Computed values

L12 FeNi3 [No. 221] / DFT (PBE) / largest atomic moment: 2.91 μB / magnetisation: 1.27 T / size of the spin polarisation at Fermi level: 60 % / lead of parallel spins over the best other order: 59 meV per magnetic atom; vs measured: ordered moment 2.97 μB (for Fe, neutron diffraction), saturation magnetisation 1.265 T (300 K)
triclinic TlSbS2 / the Wannier-Mott model (on r2SCAN's masses and permittivity) / radius of the exciton by the Wannier-Mott model: 20.4 Å / binding energy of the exciton by the Wannier-Mott model: 0.036 eV
delta-YH2 / r2SCAN+rVV10 / volume: 11.6 Å³/atom; vs measured: volume 12.02 Å³/atom (diffraction)
Ca3AsN [No. 194] / r2SCAN+rVV10 / lowest optical vibration: 35 cm⁻¹ / highest vibration at Γ, with the longitudinal shift: 647 cm⁻¹ / total width of the hyperbolic ranges: 237 cm⁻¹
BaS2 [No. 140] / r2SCAN meta-GGA / net moment: 0.00 μB/atom
Li3Pt3H4 [No. 47] / DFT (PBEsol) / density: 11.08 g/cm³ / states at Fermi level: 0.17 per eV per atom
LaRuCH2 [No. 123] / r2SCAN+rVV10 / energy of formation: -0.38 eV/atom
YPt2Be2C [I4/mmm] / r2SCAN meta-GGA / energy of formation: -0.64 eV/atom
BrCl [No. 39] / r2SCAN+rVV10 / volume: 28.1 Å³/atom
Li5TiN3 [No. 44], temperature: 300 / Boltzmann equation in r2SCAN / mean lattice thermal conductivity in r2SCAN at 300 K: 8.3 W/(m K) / lattice thermal conductivity in its worst direction at 300 K by the Boltzmann equation in r2SCAN: 6.98 W/(m K) / ratio of the best direction's lattice thermal conductivity to the worst's at 300 K by the Boltzmann equation in r2SCAN: 1.33 / mean width of the phonons, as a share of their frequency, at 300 K by the Boltzmann equation in r2SCAN: 3.2 % / share of the lattice thermal conductivity that is tunnelling between modes at 300 K by the Boltzmann equation in r2SCAN: 9 %
otavite (CdCO3) / a calculation of effective masses (r2SCAN on HSE06's structure, without spin-orbit coupling) / mean hole mass: 1.88 mₑ / density-of-states mass of the electrons: 0.68 mₑ / electron mass in the lightest direction: 0.46 mₑ / electron mass in the heaviest direction: 1.58 mₑ / electrons' distance to the next band at their edge: 1.52 eV / density-of-states mass of the holes: 5.37 mₑ
ScNi [No. 221], wavelength: 800, thickness: 10 / PBE, from the optical spectrum / plasma energy of the free electrons: 6.30 eV
NaZrO(BO3) [No. 62] / HSE06 hybrid DFT / calculated least direct gap: 5.55 eV
Ca5Ga2As6 [No. 55] / HSE06 hybrid DFT / calculated least direct gap: 0.71 eV
CrTh2N3 [No. 71] / r2SCAN meta-GGA / energy of formation: -1.61 eV/atom
PbMnTeI2 [No. 156] / HSE06 hybrid DFT / calculated least direct gap: 2.43 eV
CsTlF2 [No. 15] / r2SCAN+rVV10 / energy of formation: -2.40 eV/atom
LaRhSi2B [No. 107] / r2SCAN meta-GGA / net moment: 0.00 μB/atom
W2Se3S [P-6m2] / optB86b-vdW / net moment: 0.00 μB/atom
ScGa2 [No. 74] / r2SCAN meta-GGA / resistivity at 300 K of a square wire 8 nm wide in r2SCAN: 29.1 μΩ cm
HgCl [No. 160] / HSE06+D3 / calculated least direct gap: 2.51 eV / density: 7.26 g/cm³ / energy above competing phases: 108 meV/atom; vs measured: HgCl (β, tetragonal, I4/mmm): density 7.18 g/cm³
RbBa2O [Cmme] / anisotropic Eliashberg theory in PBEsol / superconducting temperature by anisotropic Eliashberg theory: 0.0 K
Sm3SbO7 [No. 38] / r2SCAN meta-GGA / hydrostatic piezoelectric coefficient: 23.5 pC/N / least principal strain coefficient in a field along the polar axis: -11.2 pC/N / largest piezoelectric shear coefficient: 41.1 pC/N / largest coupling of a shear thickness vibration: 27.5 %
MgPtAl2 [No. 63] / r2SCAN, from the optical spectrum / plasma energy of the free electrons: 6.15 eV